Computed values

According to r2SCAN+rVV10, KAgS (No. 70) has an E_form of -0.71 eV per atom. At the GW (G₀W₀@r2SCAN) level, AlNbO4 (P-421m) shows a computed electronic band gap of 4.13 eV. At the r²SCAN level, EuMnBi2 (No. 139) shows a largest atomic magnetic moment of 6.91 Bohr magnetons, a net magnetization of 0.00 T, an absolute DOS spin polarization at EF of 0.0 % and an energy change from FM to the most stable non-FM ordering of -118 meV per magnetic atom. In the lab, it shows an ordered moment of 7 μB (tetragonal layered AMnBi2 type, single crystal, for Eu, 1.4 K, pulsed-field magnetization). According to HSE, Ra2RuH6 (No. 225) has a computed minimum direct band gap of 3.37 eV. At the r2SCAN+D4 level, Ge2HS4Cl (No. 1) shows an exfoliation energy (E_exf) of 8.3 meV/Å². According to GGA-PBE, RbZn4Sb3 (R-3m) has an E_form of -0.14 eV per atom. At the PBE0 level, BaPbHgF6 (P-6) shows a net magnetic moment μ of 0.00 μB per atom. According to r²SCAN, Cs2NpF6 (P-3m1) has a net magnetic moment μ of 0.00 μB per atom.